Simulation summary

chromic iodide (P3̄1m, No. 162), neutral I monovacancy, periodic cell with 24 atoms / PBEsol+DMFT / largest paramagnetic-state d-shell local moment at long times 3.802 Bohr magnetons / max. d-shell μ_inst 3.937 Bohr magnetons
Pt3Ag (C2/m), neutral Pt-on-Ag antisite, 36-atom cell, Ag-rich / HSE06 hybrid DFT (remark: doubtful: it includes the strain energy of another functional's geometry) / defect formation energy 0.3 eV
MnF2 (Pbcn), Co substituting for Mn, 1 in 8 / r2SCAN meta-GGA / unit cell dimension a 4.870 Å / cell length b 5.808 Å / lattice constant c 5.348 Å / average nearest-neighbor distance at the 6-coordinate dopant site 2.054 Å / relative variation of the volume per atom -1.161 %
Mn6Co6WGe5 (P-62m), far pair / r2SCAN meta-GGA (remark: doubtful: the cell, or its vacuum, may be too small for this result) / total spin magnetic moment of the cell 41.64 Bohr magnetons
Ag₃SiTe₄ (I4̄2m, No. 121), Al at the Si position, site fraction 1/5 / DFT-LDA (remark: doubtful: it includes the strain energy of another functional's geometry) / energy of substitution -0.8 eV
Sc2WBiO8 (Cmmm), neutral Sc vacancy, 24-atom cell / DFT (PBEsol) / mean density of states in a window of roughly ±0.4 eV centred on EF 0.455 states/eV per atom
FrTe (Pbam), Sb substituting for Te, 1 in 16 / sX-LDA / calculated max. energy gap near EF 0.437 eV / calculated occupied-unoccupied gap 0.437 eV / total spin magnetic moment of the cell 1 Bohr magnetons / largest on-site spin moment 0.503 Bohr magnetons
CrTi₂MoN₄(112̄0) surface (P3m1, No. 156), d_slab = 5.6 Å / DFT (PBEsol) / spin polarization near EF 0.05 % / largest on-site spin moment 0.949 Bohr magnetons
zirconium silicon sulfide (P4/nmm, No. 129), Sb at the Si position, site fraction 1/8 / DFT (PBEsol) / calculated occupied-unoccupied gap 0.000 eV
MnBi₂FeO₆ (R3̄, No. 148) / DFT (PBEsol) / ΔEf -1.4 eV/atom
Hf₃TiBi₄ (Pmmn, No. 59), 2D form, number of layers: 2 / r2SCAN+SOC / calculated bandgap 0.0 eV
caesium lead bromide(100) surface (Cmcm, No. 63), d_slab = 4.5 Å / DFT (PBEsol) / E_vac − E_VBM 5.9 eV [experiment: CsPbBr3 (Pnma): ionisation energy 5.91 eV (film, UPS)]
Ag2Cr2O7 (C2/m), Co substituting for Ag, 1 in 6 / DFT (PBEsol) / calculated occupied-unoccupied gap 0.185 eV
InAl5P2Sb4 (P1), Zn substituting for In, 1 in 4 / r2SCAN meta-GGA / unit cell dimension a 4.191 Å / cell length b 8.498 Å / lattice constant c 9.513 Å / average nearest-neighbor distance at the 4-coordinate dopant site 2.547 Å / relative variation of the volume per atom -1.204 %
PdNi₆ (R3̄m, No. 166) / r2SCAN meta-GGA / net magnetic moment μ 0.7 Bohr magnetons per atom
V2Pt9Zn (P4/mmm), neutral Pt vacancy (site 1 of 4), 48-atom cell / PBEsol+DMFT / largest paramagnetic-state d-shell local moment at long times 0.896 Bohr magnetons / max. d-shell μ_inst 2.030 Bohr magnetons
RhNiCu₂(010) surface (C2/m, No. 12), d_slab = 3.8 Å / HSE06 hybrid DFT (remark: doubtful: it includes the strain energy of another functional's geometry) / specific surface energy 1.4 J/m²
Sc3MnS6 (R3), Zr substituting for Sc (site 1 of 3), 1 in 9 / DFT (PBEsol) / energy of substitution 0.2 eV
Ti₃VN₂ (Imma, No. 74) / GFN1-xTB (tight binding) / highest Γ-point phonon frequency of the simulation cell 517.5 cm^-1 / excess enthalpy over a mechanical mixture of P42/mnm Ti₂N and P42/mnm V₂N -449.1 meV/atom
ScPdAg (I4mm, No. 107), Pt at the Pd position, site fraction 1/9 / DFT-LDA / mean density of states in a window of roughly ±0.4 eV centred on EF 0.543 states/eV per atom
rubidium hexachlorotellurate(IV) (I4/m, No. 87), Sb at the Te position, site fraction 1/4 / r2SCAN meta-GGA / total spin magnetic moment of the cell 1 Bohr magnetons / largest on-site spin moment 0.220 Bohr magnetons
Ta₇Mo(100) surface (I4/mmm, No. 139), d_slab = 4.6 Å / HSE06 hybrid DFT / calculated bandgap 0.0 eV
hexagonal cadmium(II) telluride, S at the Te position, site fraction 1/18 / vdW-DF3-opt1 / calculated max. energy gap near EF 0.537 eV / calculated occupied-unoccupied gap 0.537 eV [experiment: CdTe (P63mc): band gap 1.47 eV (film, UV-Vis absorption)]
MoW2O8 (Amm2) / DFT-LDA (remark: doubtful: it includes the strain energy of another functional's geometry) / ΔEf -2.5 eV/atom
ScHf3Te8 (C2/m), neutral N interstitial, 24-atom cell, from the pure elements / optB88-vdW (remark: doubtful: it includes the strain energy of another functional's geometry) / defect formation energy 0.1 eV
PtInF6 (C2/m), Sn substituting for In, 1 in 4 / SG4 / mean density of states in a window of roughly ±0.4 eV centred on EF 0.272 states/eV per atom
Li₂Sc₂TiRu₃O₁₂ (P1, No. 1) / r2SCAN meta-GGA / mean density of states in a window of roughly ±0.4 eV centred on EF 0.256 states/eV per atom / spin polarization near EF -91.12 % / largest on-site spin moment 1.489 Bohr magnetons
WVS₂Se₂ (P3m1, No. 156), neutral S monovacancy (site 3 of 4), 36-atom host supercell, chemical potentials taken from the elemental phases / MACE-MPA-0 (machine-learned potential) (remark: doubtful: it includes the strain energy of another functional's geometry) / defect formation energy 1.3 eV
SrMg₆La₅ (C2/m, No. 12), neutral antisite Mg on the La sublattice (site 3 of 3), 24-atom host supercell, chemical potentials taken from the elemental phases / HSE06 hybrid DFT (remark: doubtful: it includes the strain energy of another functional's geometry) / defect formation energy 0.8 eV
CuCo₂As₂O₈ (P1̄, No. 2) / HSE06 hybrid DFT / largest on-site spin moment 2.678 Bohr magnetons
Pd₈AuIn₂(001) surface (C2/m, No. 12), d_slab = 12.1 Å / r2SCAN+SOC (remark: doubtful: it includes the strain energy of another functional's geometry) / specific surface energy 1.5 J/m²
Sr₂BeP₂(100) surface (Cmc2₁, No. 36), d_slab = 3.9 Å / HSEsol+SOC / calculated Eg^dir 2.142 eV